First-principles data

PBEsol+SOC run on triclinic C14H16Cu2N8S4 (P-1, #2), P = 1 GPa finished: largest local magnetic moment (spin contribution) = 0.418 μB, largest orbital moment magnitude on any atom = 0.021 μB
PBE+U run on tetragonal Cu1 F11 Sr1 V2 (I4/m, #87) finished: largest local magnetic moment (spin contribution) = 1.310 μB
PBEsol run on rhombohedral F6 Ni1 Pd1 (R-3, #148), parallel spins finished: largest local magnetic moment (spin contribution) = 1.527 μB
LMBJ run on rhombohedral Bi1 Ca2 O6 Os1 (R-3, #148), (0001) plane strained biaxially by -2% finished: largest local magnetic moment (spin contribution) = 2.446 μB
r2SCAN run on rhombohedral Bi1 Fe1 Nb1 O6 Sr1 (R3, #146) finished: largest local magnetic moment (spin contribution) = 3.545 μB
PBEsol run on trigonal Cs2 Li4 O6 Re1 (P-3m1, #164), cell parameters taken from Cs2Li4UO6 (remark: doubtful: two programs disagree under PBEsol) finished: largest local magnetic moment (spin contribution) = 0.422 μB
PBEsol+SOC run on tetragonal Cu2 Dy1 Si2 (I4/mmm, #139), uniaxial strain ∥ [001]: +1% finished: largest local magnetic moment (spin contribution) = 4.566 μB [experiment: unstrained Cu2 Dy1 Si2 (I4/mmm): ordered moment 8.2 μB (for Dy, neutron powder diffraction)]
PBEsol+U run on hexagonal cesium vanadium trichloride (P63/mmc, #194) (remark: doubtful) finished: largest local magnetic moment (spin contribution) = 2.678 μB [experiment: ordered moment 1.9 μB (CsNiCl3 type, single crystal, for V, extrapolated to 0 K)]
PBEsol run on CdGd3O (R-3m) finished: largest local magnetic moment (spin contribution) = 6.947 μB
rMS-RPBEl run on monoclinic Ba1 I4 V1 (P2/m, #10), parallel spins finished: largest local magnetic moment (spin contribution) = 2.669 μB
PBEsol run on tetragonal Cd1 Ge1 Mn1 (P4/nmm, #129), cell parameters taken from CdMnSi (remark: doubtful) finished: largest local magnetic moment (spin contribution) = 1.943 μB
LDA run on rhombohedral Fe6 Si1 Zn1 (R-3m, #166) finished: largest local magnetic moment (spin contribution) = 2.410 μB
HSE06 run on Ni2Mo3O8 (P63mc), +2% uniaxial strain along [0001] (remark: doubtful: a label or description may not fit the structure that was computed) finished: largest local magnetic moment (spin contribution) = 1.730 μB [experiment: unstrained Ni2Mo3O8 (hexagonal, polar honeycomb M2Mo3O8 type, P63mc): ordered moment 1.47 μB (single crystal, for Ni, 2 K, single-crystal neutron diffraction)]
r2SCAN run on triclinic copper fluorosilicate (P-1, #2) finished: largest local magnetic moment (spin contribution) = 0.820 μB
r2SCAN run on tetragonal Ba2 Co1 Cu1 N1 (P4/mmm, #123), cell parameters taken from Ba2CoAuN (remark: doubtful) finished: largest local magnetic moment (spin contribution) = 0.218 μB
r2SCAN+SOC run on BaFeSeO6 (P312), on the lattice of BaFeTeO6 finished: largest local magnetic moment (spin contribution) = 1.871 μB, largest orbital moment magnitude on any atom = 0.007 μB
PBEsol+SOC run on trigonal La1 O6 Os1 Sb1 (P312, #149) finished: largest local magnetic moment (spin contribution) = 1.303 μB, largest orbital moment magnitude on any atom = 0.017 μB
LDA run on FeIr2Zn (R-3m), spins up-up-down-down finished: largest local magnetic moment (spin contribution) = 2.147 μB
HSE06 run on orthorhombic Bi2 Mn1 O8 Pt1 (Cmmm, #65) finished: largest local magnetic moment (spin contribution) = 3.277 μB
LAK run on La2NiSnO6 (P4/mmm), at 3 GPa finished: largest local magnetic moment (spin contribution) = 1.701 μB
HSE06 run on trigonal manganese diselenide (P-3m1, #164), parallel spins finished: largest local magnetic moment (spin contribution) = 3.715 μB [experiment: MnSe2 (pyrite, Pa-3): ordered moment 5 μB (for Mn)]
HSE06+D3(BJ) run on orthorhombic Cl1 Ho1 S1 (Pmmn, #59), P = 8 GPa finished: largest local magnetic moment (spin contribution) = 3.948 μB
HSE06 run on trigonal Ac1 Br1 Fe1 O6 (P312, #149), cell parameters taken from AcFeO6I (remark: doubtful) finished: largest local magnetic moment (spin contribution) = 2.050 μB
HSEsol run on trigonal Pt1 Se8 Sn2 V1 (P3m1, #156) finished: largest local magnetic moment (spin contribution) = 1.567 μB